DFT results

We ran DFT (PBEsol) on AlAsO4 (P3_121) ((0001) in-plane biaxial strain of +4.5%) and found that its E_strain is 8.502 meV atom⁻¹ and its average in-plane normal stress (+ tensile, − compressive) is 2.310 GPa. We ran DFT (PBEsol) on Cd3SiO5 (P4/nmm) and found that its CBM effective mass is 0.24 m_0. We ran DFT (PBE) on Ta5WC6 (Cmmm) (uniaxial [001] strain of -0.5%) and found that its longest W bond length in the first coordination shell is 2.237 Å and its average transverse strain is 0.058 %. When Fe2Re (P6_3/mmc) is calculated with DFT (PBE), the average DOS within approximately ±0.4 eV of the Fermi level is 1.090 states/eV per atom, the spin polarisation in the vicinity of the Fermi level is 11.75 % and the highest spin moment of any atom is 1.356 μ_B. We ran DFT (PBE) on Sr2BiAsO6 (I4/m) and found that its atomic volume is 14.0 Å³/atom. In experiments on unstrained Ba2Ti2Fe2As4O (I4/mmm), the volume is 20.16 Å³/atom (298 K, diffraction). We ran CHGNet 0.3.0 (machine-learned potential) on Ba2Ti2Fe2As4O (I4/mmm) ((001) in-plane biaxial strain of +1.2%) and found that its atomic volume is 20.5 Å³/atom. We ran WC on CaMg2Bi2 (P-3m1) and found that its frequency of the lowest Γ-point optical mode (negative values denote imaginary frequencies) is 57.08 cm⁻¹. We ran DFT (PBE) on Co2PI (P-6m2) (at 5 GPa) and found that its calculated band gap is 0.00 eV.